First-principles data

calcite-type manganese carbonate, uniaxial strain ∥ [11-20]: -0.5% by PET-OMat-S (machine-learned potential) => volume 11 Å^3/atom; vs experimental value: unstrained MnCO3 (R-3c): volume = 10.29 Å³/atom (295 K, diffraction)
In₂SeS (space group P3m1, No. 156) by PBE+D3(BJ) => volume 27 Å^3/atom
InGaNAs (space group Cm) by PBE => volume 19 Å^3/atom
Al-V compound AlV (space group P-6m2, No. 187) by rVV10 => volume 15 Å^3/atom
Y2InGaO6 (space group P-6m2) by PBE => volume 14 Å^3/atom
magnesium zirconium titanium oxide Mg₂ZrTiO₆ (space group P4/mmm, No. 123), under a pressure of 5 GPa, initially Cmmm by SevenNet-0 (machine-learned potential) => volume 12 Å^3/atom
Ni-Au-Sn compound Ni₃Au₃Sn₂ (space group R-3m, No. 166) by PBEsol => volume 16 Å^3/atom
CsPbBr2Cl (space group P4/mmm), +2% biaxial strain in the (110) plane by PBE => volume 42 Å^3/atom
Lu-Pr-Sn compound LuPrSn₆ (space group P4/mmm, No. 123) by SevenNet-0 (machine-learned potential) => volume 27 Å^3/atom
HfSiO₄ (hafnium silicate) (space group I-4m2, No. 119), (001) in-plane biaxial strain of +0.75% by SevenNet-l3i5 (machine-learned potential) => volume 12 Å^3/atom; vs experimental value: unstrained HfSiO4 (I41/amd): volume = 10.73 Å³/atom (diffraction)
K6ZnSe4 (space group P63mc), -1.5% biaxial strain in the (0001) plane by PBE => volume 33 Å^3/atom
VZn3 (space group Pm-3m), -4.5% biaxial strain in the (001) plane by LDA => volume 12 Å^3/atom; vs experimental value: unstrained VZn3 (Pm-3m): volume = 14.24 Å³/atom (diffraction)